At the rVV10 level, ordered Al2S2Te0.5Se0.5 (Cm, no. 8) (-1.5% (100) biaxial strain) shows a calculated Eg of 0.73 eV.
According to r2SCAN, C2 Sb1 Te1 Ti4 (P-6m2, no. 187) (remark: doubtful: the average over energy may be far from the value at the Fermi level itself, and can even change the other way) has a near-Fermi-level density of states (DOS, window half-width ≈ 0.2 eV) of 0.547 states/eV per atom.
At the PBEsol level, Co3 N1 (P-6m2, no. 187) shows a min. optical phonon freq. at Γ (imag. as negative) of 138.3 cm^-1.
According to HSE06, In1 N1 Zr2 (R-3m, no. 166) has a near-Fermi-level density of states (DOS, window half-width ≈ 0.2 eV) of 0.355 states/eV per atom and an average Fermi velocity of 4.575 10⁵ m/s.
According to HSE12s, Co1 Pd2 Ru1 Si2 (P-4m2, no. 115) has a near-Fermi-level density of states (DOS, window half-width ≈ 0.4 eV) of 0.175 states/eV per atom, a spin polarization ratio near the Fermi energy of -45.40 % and a maximum local spin moment of 2.110 Bohr magnetons.
At the HSE06 level, Al1 Co1 (Pmmn, no. 59) (remark: doubtful: it relaxed to a cell whose proportions differ from the given one's by over 8%) shows a net magnetization of 0.90 μB per atom.
At the PET-OMAD-S (machine-learned potential) level, 3R beta-CuCNS shows a C44 of 8.92 GPa, a polycrystalline Poisson's ratio ν (Hill average) of 0.354, an aggregate compressional wave velocity VP of 5.018 km/s, a transverse sound velocity vt of the polycrystalline aggregate of 2.383 km/s and a ΘD (elastic) of 313.0 K.
According to r2SCAN, Pt1 Te2 (P-3m1, no. 164) (+0.75% shear deformation between [1-100] and [11-20]) has a calculated Eg of 0.00 eV. In experiments on Pt1 Te2 (layered 1T, P-3m1), the band gap is 0.5 eV (monolayer, scanning tunneling spectroscopy).
At the PET-OMAD-S (machine-learned potential) level, Nb2Ru (P-3m1) (at 2 GPa) shows an atomic volume of 15.9 A^3/atom.
At the HSE06 level, HfTi3Ge2 (I4mm) (remark: without LO-TO splitting) shows a highest phonon wavenumber at q = 0 (without LO–TO splitting) of 350 cm^-1.
According to PET-OMAD-S (machine-learned potential), GaAlAs2 (Pmm2) has a bulk modulus K of 65 GPa.
At the PBEsol level, Al1 Mn1 (Cmcm, no. 63) shows an atomic volume of 13.1 A^3/atom.